Computed values

According to GGA-PBEsol, Cu2Al2SSe3 [C2] (remark: doubtful: it includes the strain energy of another functional's geometry) has an enthalpy of formation of -0.62 eV/atom.
At the PET-OMAD-S (machine-learned potential) level, TaTiRe$_{2}$ [No. 10] ((001) plane strained biaxially by -1.5%) shows a volume of 15.2 Å3/atom.
At the GGA-PBE level, bismuth antimonate [No. 65] shows an enthalpy of formation of -1.27 eV/atom.
At the PET-OMat-S (machine-learned potential) level, Cs$_{2}$AuMnCl$_{6}$ [No. 164] shows a volume of 30.5 Å3/atom.
At the GGA-PBE level, CdPbP$_{2}$ [No. 115] (2 GPa) shows a lattice parameter along the a axis of 4.244 Å, a unit-cell parameter c of 5.963 Å, a crystal density of 5.900 g/cm^3, a mean nearest-neighbour (NN) spacing of 2.571 Å and an average of the 4 shortest interatomic distances from the P site of 2.594 Å.
At the r²SCAN level, Li5Mn2Ni5O12 [C2] shows a maximum spin magnetic moment on a single atom of 2.980 μ_B.
At the LDA level, Y$_{3}$Si$_{6}$N$_{11}$ [No. 100] (3 GPa) shows a calculated bandgap of 2.95 eV.
According to revTPSS, CuPt-ordered In2AsSb [R3m] (remark: doubtful) has an electronic DOS in a window of about ±0.2 eV centered on the Fermi energy of 0.019 states/eV per atom.
At the GGA-PBE level, a sheet of YNbSe$_{6}$ (remark: doubtful) shows a WF of 5.66 eV.
According to GGA-PBE, Mg$_{3}$Cu$_{3}$P$_{4}$ [No. 215] has a volume of 18.1 Å3/atom.
At the GGA-PBE level, AgSrAsS$_{3}$ [No. 9] shows an average of the 4 shortest interatomic distances from the Sr site of 2.988 Å.
At the GGA-PBEsol level, Ba2Zr2Ti3O12 [R-3] (+4.5% uniaxial strain along [11-20], other dimensions held) shows a mean nearest-neighbour (NN) spacing of 2.006 Å, a shortest O–neighbor distance in the first coordination shell of 1.852 Å and a longest O bond length in the first coordination shell of 2.303 Å.
At the LDA level, HfRuV2S8 [P2/m] shows a crystal density of 5.350 g/cm^3, a mean nearest-neighbour (NN) spacing of 2.312 Å, a lattice parameter along the a axis of 5.830 Å, a b of 3.334 Å, a unit-cell parameter c of 10.19 Å and a conventional-cell β of 90.81 deg.
At the GGA-PBE level, palmierite-type Sr$_{3}$P$_{2}$O$_{8}$ ((0001)-plane biaxial strain: +1.6%, cell clamped out of plane) shows a directionally averaged hole effective mass (harmonic mean) of 2.124 m₀, a ΔE vs. the undeformed cell of 4.290 meV per atom and a ⟨σ$_{∥}$⟩ (tension positive) of 3.304 GPa.
At the WC level, HfTa$_{2}$C$_{3}$ [No. 139] (uniaxial [100] strain of +1.6%) shows an electronic DOS in a window of about ±0.2 eV centered on the Fermi energy of 0.286 states/eV per atom.
According to GGA-PBEsol, GeHf$_{3}$O$_{8}$ [No. 5] (shear strain of +3.38% between the [001] and [010] directions) has an electron effective mass of 0.71 m₀.
According to PBE+D3(BJ), trigonal Se [P3221] (+0.5% biaxial strain in the (0001) plane) (remark: doubtful: it relaxed to a cell whose proportions differ from the given one's by over 8%) has a volume of 24.6 Å3/atom. Experiment gives unstrained Se (P3221) a volume of 27.10 Å³/atom (diffraction).
According to PET-MAD-S 1.6 (machine-learned potential), LuAgSSe [No. 109] has an enthalpy of formation of -1.44 eV/atom.
According to PET-OMat-S (machine-learned potential), Hf2CoNiSi2 [R3m] has a bulk modulus B of 152 GPa.
At the PET-OMat-S (machine-learned potential) level, NbRuO$_{4}$ [No. 14] (4 GPa) shows a volume of 10.3 Å3/atom.
According to GGA-PBEsol, ScBP2 [P-3m1] has a volume of 14.7 Å3/atom.
At the MACE-MPA-0 (machine-learned potential) level, silicon(IV) oxide [No. 33] shows a volume of 15.7 Å3/atom. In experiments on SiO2 (P3221), the volume is 12.58 Å³/atom (298 K, diffraction).
According to HSE06@PBE, Al$_{3}$PAs$_{2}$ [No. 156] ((0001) plane strained biaxially by +1.5%) has a calculated direct band gap of 2.710 eV.
At the GGA-PBEsol level, Hg$_{2}$Cd$_{2}$O$_{3}$Se [No. 123] (lattice fixed to that of Hg$_{2}$Cd$_{2}$O$_{3}$S) shows a mean nearest-neighbour (NN) spacing of 2.288 Å and an average of the 6 shortest interatomic distances from the Se site of 2.583 Å.